First-principles data

ordered Zr$_{0.5}$Ti$_{0.5}$CoCuIn [#115] by PET-MAD-S 1.6 (machine-learned potential) (remark: without LO-TO splitting) → highest zone-center phonon 230 cm⁻¹
Nb$_{6}$MoRh [#65] by HSE (remark: without LO-TO splitting) → highest zone-center phonon 260 cm⁻¹
Ba$_{6}$HfO$_{8}$ [#225], at a pressure of 1 GPa by GGA-PBEsol (remark: without LO-TO splitting) → highest zone-center phonon 552 cm⁻¹
V$_{2}$Mn$_{3}$ [#139], in the V$_{2}$Ru$_{3}$ lattice by r²SCAN (remark: doubtful; without LO-TO splitting) → highest zone-center phonon 243 cm⁻¹
ordered Al$_{0.8}$Ga$_{0.2}$N [#71] by HSE (remark: without LO-TO splitting) → highest zone-center phonon 810 cm⁻¹
GeBi4Te7 [P-3m1] by LDA (remark: without LO-TO splitting) → highest zone-center phonon 151 cm⁻¹
InGaNAs [Pmc21] by r²SCAN (remark: without LO-TO splitting) → highest zone-center phonon 579 cm⁻¹
Ra$_{3}$SrO$_{4}$ [#65] by GGA-PBEsol (remark: without LO-TO splitting) → highest zone-center phonon 400 cm⁻¹
Sc2InGaO6 [P-3m1], -1% uniaxial strain along [0001] by GGA-PBEsol (remark: without LO-TO splitting) → highest zone-center phonon 647 cm⁻¹
TiNbC$_{2}$ [#160] by GGA-PBEsol (remark: without LO-TO splitting) → highest zone-center phonon 710 cm⁻¹
chalcopyrite MgGeP$_{2}$, sheared by +2.25% between the [100] and [001] axes by MACE-MPA-0 (machine-learned potential) (remark: without LO-TO splitting) → highest zone-center phonon 340 cm⁻¹
ZrMo$_{5}$Ge$_{2}$ [#115] by GGA-PBEsol (remark: without LO-TO splitting) → highest zone-center phonon 337 cm⁻¹
ScSbS$_{3}$ [#161] by r²SCAN (remark: without LO-TO splitting) → highest zone-center phonon 354 cm⁻¹
SrCaAu$_{2}$Zn [#44], ε = +2% along [001], all other strain components zero by GGA-PBEsol (remark: without LO-TO splitting) → highest zone-center phonon 160 cm⁻¹
Cs2ZnCl2Br2 [I4/mmm] by WC (remark: without LO-TO splitting) → highest zone-center phonon 186 cm⁻¹
CdZn4Se3Te2 [R3m] by GGA-PBEsol (remark: without LO-TO splitting) → highest zone-center phonon 229 cm⁻¹
RbAu$_{3}$Si [#160], +1.5% isotropic strain within the (11$\bar{2}$0) plane by GGA-PBEsol (remark: without LO-TO splitting) → highest zone-center phonon 302 cm⁻¹
Sc2InAlN4 [R-3m] by GGA-PBEsol (remark: without LO-TO splitting) → highest zone-center phonon 674 cm⁻¹
ordered InP$_{0.2}$As$_{0.4}$Sb$_{0.4}$ [#12], sheared by +4.5% between the [001] and [010] axes by r²SCAN (remark: without LO-TO splitting) → highest zone-center phonon 216 cm⁻¹
RuPSe [P21/c] by PET-OMAD-S (machine-learned potential) (remark: without LO-TO splitting) → highest zone-center phonon 386 cm⁻¹
BiInSb$_{2}$S$_{6}$ [#8] by rVV10 (remark: without LO-TO splitting) → highest zone-center phonon 277 cm⁻¹
InB$_{3}$N$_{4}$ [#215] by PET-OMAD-S (machine-learned potential) (remark: without LO-TO splitting) → highest zone-center phonon 994 cm⁻¹
Cu2HgSnS4 [I-42m], +2% uniaxial strain along [110], other dimensions held by r²SCAN (remark: without LO-TO splitting) → highest zone-center phonon 334 cm⁻¹
MgZn$_{2}$Ge$_{3}$As$_{6}$ [#5], in the Zn$_{2}$CdGe$_{3}$As$_{6}$ lattice by SevenNet-0 (machine-learned potential) (remark: without LO-TO splitting) → highest zone-center phonon 268 cm⁻¹
NbMo$_{5}$ [#65] by r²SCAN (remark: without LO-TO splitting) → highest zone-center phonon 272 cm⁻¹
SnMgSe$_{2}$ [#186], ε = +1.6% along [1$\bar{1}$00], all other strain components zero by r2SCAN+rVV10 (remark: without LO-TO splitting) → highest zone-center phonon 298 cm⁻¹
W$_{2}$SnP [#99] by PET-OMAD-S (machine-learned potential) (remark: without LO-TO splitting) → highest zone-center phonon 341 cm⁻¹
HgCd$_{2}$STe$_{2}$ [#5] by GGA-PBEsol (remark: without LO-TO splitting) → highest zone-center phonon 250 cm⁻¹
Y$_{3}$PtNi$_{2}$ [#123] by HSE03 (remark: without LO-TO splitting) → highest zone-center phonon 178 cm⁻¹
ordered Ge$_{0.3}$Si$_{0.7}$ [#160], +1.5% isotropic strain within the (0001) plane by Tersoff (force field) (remark: without LO-TO splitting) → highest zone-center phonon 512 cm⁻¹; vs experimental value: Ge0.3Si0.7 (alloy, Fd-3m): highest zone-centre phonon = 499 cm⁻¹ (film, Raman)
RbSiH2 [C2] by MACE-MPA-0 (machine-learned potential) (remark: without LO-TO splitting) → highest zone-center phonon 1849 cm⁻¹
Cu2CdIn2Se5 [Cm] by r²SCAN (remark: without LO-TO splitting) → highest zone-center phonon 225 cm⁻¹